DFT results

## Cu$_{2}$AlGaO$_{4}$ [P$\bar{6}$m2], superlattice with a 2 + 2 repeat
DFT-PBEsol results
cell volume per atom: 10.4 Å³/atom

## AgInSeS [R3m], 1 + 1 superlattice
DFT-PBEsol results
cell volume per atom: 20.4 Å³/atom

## Nb$_{2}$WAl [P4/mmm]
DFT-r2SCAN results
cell volume per atom: 16.9 Å³/atom

## MgAgAs-type YbPdSb
DFT-PBEsol results
cell volume per atom: 23.0 Å³/atom
lab value: volume 22.58 Å³/atom (diffraction)